DFT results

At the HSE06 level, CsRbPb₂I₆ (P4/mmm, tetragonal) (P = 4.5 GPa) shows a computed minimum direct band gap of 1.180 eV.
At the PBEsol level, Li₃PS₂Se₂ (Fmm2, orthorhombic) (ε_[001] = -1.5%, uniaxial) shows a harmonic average of the effective mass of holes over crystal directions of 1.370 mₑ.
At the PBEsol level, CsCl-type LiPd shows a theoretical density of 7.414 g cm⁻³, an average nearest-neighbor distance ⟨dNN⟩ of 2.545 Å, a lattice parameter a of 2.939 Å and a minimum distance from Pd to any other atom of 2.545 Å. Experimentally, LiPd (Pm-3m) has a = 2.986 Å (diffraction).
At the PBEsol level, CsNaSeO₄ (P3̄m1, trigonal) shows a computed minimum direct band gap of 3.532 eV.
According to r2SCAN, SiGe₂N₄ (P2₁/m, monoclinic) has a shortest center-to-vertex distance in the N coordination polyhedron of 1.726 Å and a d_max from N to its first coordination shell of 1.853 Å.
According to PBE, Ga₂BAs₃ (P3m1, trigonal) (-1% isotropic strain within the (0001) plane) has a softest optical mode frequency at q = 0 (negative if unstable) of 55.22 cm⁻¹.
According to PET-OMat-S+D3(BJ) (machine-learned potential), Pb₃HgS₃Se (Pm, monoclinic) (remark: without LO-TO splitting) has a highest Γ-point phonon frequency of 244 cm⁻¹.
According to PET-MAD-S 1.6 (machine-learned potential), TiNbCN (P3m1, trigonal) has an incompressibility of 251 GPa.
According to non-SCC DFTB (tight binding), α-quartz silicon(IV) oxide (ε_[0001] = -1.2%, uniaxial) has a total energy per atom referenced to zero strain of 0.391 meV per atom and a stress along the uniaxial loading direction (positive for tension) of -0.842 GPa.
According to HSE06@PBE, SnSi₄ (Cm, monoclinic) (+1% isotropic strain within the (010) plane) has a computed Eg of 0.76 eV.
At the GLLB-SC level, 2H-tungsten(IV) selenide (-3% isotropic strain within the (0001) plane) shows a harmonic average of the effective mass of holes over crystal directions of 0.561 mₑ. As measured, WSe2 (monolayer, P63/mmc) has a hole mass of 0.45 m_e (monolayer, temperature dependence of Shubnikov-de Haas oscillation amplitude).
According to LDA, Eu₂HgCd (Fm3̄m, cubic) (constrained to the Eu₂HgIn lattice) has a net spin moment of 3.62 μB per atom.